Simulation summary

optB88-vdW predicts that HfTiSiGe (P2<sub>1</sub>/m) has an average volume per atom of 17 Å³ per atom.
r²SCAN predicts that VCo<sub>4</sub>Ge<sub>6</sub> (I-42m) has an electron spin polarization in an energy window around E<sub>F</sub> of 38.24 % and a maximum spin magnetic moment on a single atom of 2.553 Bohr magnetons.
GGA-PBEsol gives CrTa<sub>2</sub>CN<sub>2</sub> (I4/mmm) a polycrystalline shear wave velocity of 3.314 km/s and a Debye temperature Θ<sub>D</sub> from the average sound velocity of 507.7 K.
HSE06 gives AgCuZn4 (C2/m) (-4.5% biaxial strain in the (100) plane) (remark: doubtful: it relaxed to a cell whose proportions differ from the given one's by over 8%) an average volume per atom of 14 Å³ per atom.
GGA-PBEsol gives TaAsSe (Immm) (on the lattice of TaAsTe) an electronic density of states near the Fermi level (within about 0.2 eV) of 0.560 states/eV per atom.
PET-OMat-S (machine-learned potential) gives ZrNb<sub>3</sub>FeN<sub>5</sub> (Imm2) (remark: without LO-TO splitting) a top zone-centre optical mode of 551 cm^-1.
r²SCAN predicts that Y2Si2O7 (Fd-3m) (-0.5% uniaxial strain along [110]) has an average volume per atom of 10 Å³ per atom. In the lab, unstrained Y2Si2O7 (C2/m) shows a volume of 12.92 Å³/atom (280 K, diffraction).
PBEsol+DMFT gives LaNiGa<sub>3</sub> (I4mm) (+1.5% uniaxial strain along [001]) a maximum long-time d-shell magnetic moment in the paramagnetic phase of 0.056 Bohr magnetons, a maximum instantaneous local moment of a d shell of 0.984 Bohr magnetons and a quasiparticle mass enhancement of 1.096.
r²SCAN predicts that SrZn7O8 (P3m1) has an average volume per atom of 13 Å³ per atom.
PET-OMat-S (machine-learned potential) gives Cd<sub>3</sub>Mg<sub>3</sub>S<sub>2</sub>Te<sub>4</sub> (P3m1) a K<sub>0</sub> of 39 GPa.
GGA-PBEsol predicts that ZnSb2SeSCl2 (Cm) has an E<sub>form</sub> of -0.5 eV/atom.
DD-PBE0 predicts that perovskite YScO<sub>3</sub> has a calculated bandgap of 6.6 eV. In experiments on YScO3 (amorphous), the band gap is 6.0 eV (film).
r²SCAN+D3(BJ) predicts that CH<sub>6</sub>F<sub>6</sub>N<sub>3</sub>As (R-3m) (at 6 GPa) (remark: without LO-TO splitting) has a top zone-centre optical mode of 3735 cm^-1.
rVV10 gives C<sub>6</sub>H<sub>6</sub>I<sub>2</sub>N<sub>2</sub>O (P-1) an average volume per atom of 13 Å³ per atom. In the lab, C6H6I2N2O (P-1) shows a volume of 13.46 Å³/atom (293 K, diffraction).
PBEsol+DMFT predicts that Fe2IrRh3Pt3 (Cm) (remark: not the ground state) has a calculated bandgap of 0.0 eV.
GGA-PBEsol gives Zn<sub>3</sub>Sn<sub>2</sub>Se<sub>2</sub>Te<sub>3</sub> (C2/m) an electronic density of states near the Fermi level (within about 0.2 eV) of 0.233 states/eV per atom, a Voigt–Reuss–Hill shear modulus of 20.40 GPa, a VRH-averaged elastic modulus E of 53.40 GPa, a Hill-averaged Poisson ratio of 0.308, an isotropic aggregate V<sub>P</sub> of 3.321 km/s and a polycrystalline shear wave velocity of 1.747 km/s.
r²SCAN predicts that W<sub>5</sub>V<sub>2</sub> (I4/mmm) has a crystallographic density D<sub>x</sub> of 15.92 g/cm3, an average nearest-neighbour interatomic distance of 2.694 angstrom, a cell length a of 3.127 angstrom, a unit cell dimension c of 21.78 angstrom and a W-site bond distance averaged over the first neighbor shell of 2.810 angstrom.
r²SCAN+rVV10 predicts that In<sub>2</sub>Te<sub>3</sub> (P3m1) has an electronic density of states near the Fermi level (within about 0.2 eV) of 0.307 states/eV per atom and a structural energy difference relative to the F-43m form of 207.9 meV atom⁻¹.
GGA-PBEsol gives Ba<sub>2</sub>BiNbO<sub>6</sub> (I4/m) a calculated direct band gap of 2.188 eV. In the lab, Ba2BiNbO6 (double perovskite, R-3) shows a smallest direct gap of 3.24 eV (film, UV-vis transmission and reflection).
GGA-PBEsol predicts that Cs2HfF4Br2 (C2/m) (+3% biaxial strain in the (001) plane) has an E(ε) − E(0) of 2.916 meV atom⁻¹ and a mean in-plane normal stress in the tension-positive convention of 0.651 GPa.
GGA-PBEsol gives CuBC4N4 (P-43m) (+2% biaxial strain in the (110) plane) an E(ε) − E(0) of 1.874 meV atom⁻¹ and a mean in-plane normal stress in the tension-positive convention of 1.096 GPa.
rev-vdW-DF2 gives HfMo2S8 (P-3m1) (remark: doubtful: it relaxed to a cell whose proportions differ from the given one's by over 8%) a calculated direct band gap of 0.700 eV.
LDA predicts that TlSe-type InGaSe2 (I4/mcm) (+0.8% uniaxial strain along [110]) has an E(ε) − E(0) of 0.211 meV atom⁻¹ and an axial stress under uniaxial loading (tensile positive) of 0.347 GPa.
PET-OMat-S (machine-learned potential) gives Cs<sub>2</sub>RbKCd<sub>4</sub>P<sub>4</sub> (C2/m) (+1% biaxial strain in the (010) plane) an average volume per atom of 32 Å³ per atom.
MS2 predicts that MgZnS<sub>2</sub> (Pmc2<sub>1</sub>) (-3.6% uniaxial strain along [010], other dimensions held) has a conduction-band effective mass of 0.25 m_e.
SevenNet-l3i5 (machine-learned potential) predicts that SrYZn<sub>2</sub>Ga<sub>2</sub> (P-3m1) has an elastic stiffness constant C<sub>44</sub> of 18.83 GPa, a Hill-averaged Poisson ratio of 0.309, an isotropic aggregate V<sub>P</sub> of 3.792 km/s, a polycrystalline shear wave velocity of 1.993 km/s and a Debye temperature Θ<sub>D</sub> from the average sound velocity of 233.9 K.
HISS predicts that Co<sub>5</sub>Al<sub>3</sub> (P3m1) (remark: doubtful) has an average volume per atom of 13 Å³ per atom.
HSE06 predicts that MoWPt4Si6 (Pm) (-3% biaxial strain in the (001) plane) has an electronic density of states near the Fermi level (within about 0.4 eV) of 0.161 states/eV per atom.
GGA-PBEsol gives TaTiNb4Ge4 (P4/m) an electronic density of states near the Fermi level (within about 0.2 eV) of 0.559 states/eV per atom.
r²SCAN+D3(BJ) gives Si<sub>2</sub>H<sub>6</sub>Zn (P2<sub>1</sub>/c) a hole effective mass m<sub>h</sub>* harmonically averaged over directions of 1.381 m_e.
HSE06 gives Ce<sub>3</sub>Pt<sub>4</sub>Ge<sub>2</sub>Si<sub>2</sub> (Immm) (at 6 GPa) (remark: doubtful: the cells may be in different spin or electronic states, so their differences needn't come from the stated change) a magnetization M of 0.3 μB/atom.
HSE06 gives MnTe (F-43m) (+1.5% biaxial strain in the (111) plane, other dimensions held) a maximum spin magnetic moment on a single atom of 4.553 Bohr magnetons. Measurements on unstrained MnTe (NiAs type, P63/mmc) find an ordered moment of 5 μB (for Mn).